First-principles data

PW91 run on LiLuO2 (space group I41/amd) finished: cell volume per atom = 12.2 Å^3/atom
MACE-MPA-0 (machine-learned potential) run on Sr2ZrHfO6 (space group P4/mmm) finished: cell volume per atom = 14.5 Å^3/atom
DFT (LDA) run on monoclinic In₄GeO₈ (space group C2/m, #12) finished: cell volume per atom = 12.9 Å^3/atom
DFT-PBE run on rhombohedral ScBi₂TiO₆ (space group R3, #146) finished: cell volume per atom = 13.3 Å^3/atom
DFT-PBEsol run on tetragonal Ti₂HfCN₂ (space group I4mm, #107) finished: cell volume per atom = 10.3 Å^3/atom
DFT-PBEsol run on YPd4B (space group P6/mmm) finished: cell volume per atom = 15.5 Å^3/atom
PET-OMat-S (machine-learned potential) run on orthorhombic calcium bromide, -0.5% strain applied along the [010] axis finished: cell volume per atom = 34.4 Å^3/atom [experiment: unstrained CaBr2 (Pnnm): volume 32.74 Å³/atom (diffraction)]
SevenNet-0 (machine-learned potential) run on rhombohedral TaNbMoP₃ (space group R3, #146), (101̄0) plane strained biaxially by -0.8% finished: cell volume per atom = 15.4 Å^3/atom
DFT-PBEsol run on rhombohedral MgNiTi₂O₆ (space group R3, #146), pressure: 2.5 GPa finished: cell volume per atom = 9.9 Å^3/atom
PET-MAD-S 1.6 (machine-learned potential) run on rhombohedral In₃GaO₆ (space group R3, #146), (112̄0) plane strained biaxially by +2.4% finished: cell volume per atom = 12.2 Å^3/atom
DFT (LDA) run on tetragonal Ge₂ZrTiO₆ (space group P4mm, #99) finished: cell volume per atom = 12.5 Å^3/atom
CHGNet 0.3.0 (machine-learned potential) run on trigonal PbCdS₂ (space group P3m1, #156), pressure: 2 GPa finished: cell volume per atom = 28.4 Å^3/atom
DFT-PBEsol run on cubic germania (space group Pa3̄, #205), pressure: 12 GPa finished: cell volume per atom = 8.4 Å^3/atom [experiment: GeO2 (P42/mnm) at ambient pressure: volume 9.23 Å³/atom (diffraction)]
PET-OMAD-S (machine-learned potential) run on hexagonal silicon carbide (space group P6̄m2, #187) finished: cell volume per atom = 8.9 Å^3/atom [experiment: SiC (R3m): volume 10.36 Å³/atom (diffraction)]
DFT-r2SCAN run on rhombohedral Ca₂SrP₂O₈ (space group R3̄m, #166), +3.6% strain applied along the [0001] axis finished: cell volume per atom = 12.0 Å^3/atom
DFT-PBEsol run on tetragonal MgZnSi₂Sb₄ (space group I4̄, #82) finished: cell volume per atom = 28.6 Å^3/atom
SevenNet-0 (machine-learned potential) run on monoclinic Zn₄Se₃Te (space group Cm, #8) finished: cell volume per atom = 25.1 Å^3/atom
PET-OMat-S (machine-learned potential) run on rutile TaO2 (space group P42/mnm) finished: cell volume per atom = 12.0 Å^3/atom [experiment: TaO2 (I41/a): volume 11.31 Å³/atom (diffraction)]
PET-OMat-S (machine-learned potential) run on orthorhombic CuNiCl₄ (space group Cmmm, #65) (remark: doubtful: it relaxed to a cell whose proportions differ from the given one's by over 8%) finished: cell volume per atom = 21.4 Å^3/atom
AM05 run on rock-salt SnS (space group Fm-3m) finished: cell volume per atom = 23.7 Å^3/atom [experiment: volume 24.39 Å³/atom (diffraction)]
DFT-PBEsol run on rhombohedral AlB₁₂C₂ (space group R3̄m, #166) finished: cell volume per atom = 7.7 Å^3/atom
MACE-MPA-0 (machine-learned potential) run on tetragonal NaAuSe (space group P4/nmm, #129) finished: cell volume per atom = 22.7 Å^3/atom
PET-OMAD-S (machine-learned potential) run on cubic ScTi₃N₄ (space group Pm3̄m, #221), (001) plane strained biaxially by -2% finished: cell volume per atom = 9.3 Å^3/atom
DFT-r2SCAN run on orthorhombic TiVW₂N₂ (space group C222, #21) finished: cell volume per atom = 11.5 Å^3/atom
PBE+D3(BJ) run on PbSnAs2 (space group R3m) finished: cell volume per atom = 33.7 Å^3/atom
PBE+D3(BJ) run on trigonal VHfSSe₃ (space group P3m1, #156), ferromagnetic finished: cell volume per atom = 21.0 Å^3/atom
MACE-MPA-0 (machine-learned potential) run on orthorhombic GeWO₅ (space group Amm2, #38) finished: cell volume per atom = 13.1 Å^3/atom
DFT-r2SCAN run on rhombohedral HfZr₂Nb₂N₅ (space group R3m, #160), pressure: 12 GPa finished: cell volume per atom = 11.0 Å^3/atom
PET-MAD-S 1.6 (machine-learned potential) run on trigonal InBAl₂N₄ (space group P3m1, #156) finished: cell volume per atom = 10.6 Å^3/atom
PBE+D3(BJ) run on tetragonal lithium hydroxide (space group P4/nmm, #129), (001) plane strained biaxially by +1% finished: cell volume per atom = 8.4 Å^3/atom [experiment: unstrained LiOH (P4/nmm): volume 9.08 Å³/atom (diffraction)]
DFT (LDA) run on orthorhombic InAu₃Se₂ (space group Pmmm, #47) finished: cell volume per atom = 23.5 Å^3/atom
DFT-PBE run on monoclinic Zn₂HgS₂Se (space group Cm, #8) finished: cell volume per atom = 23.4 Å^3/atom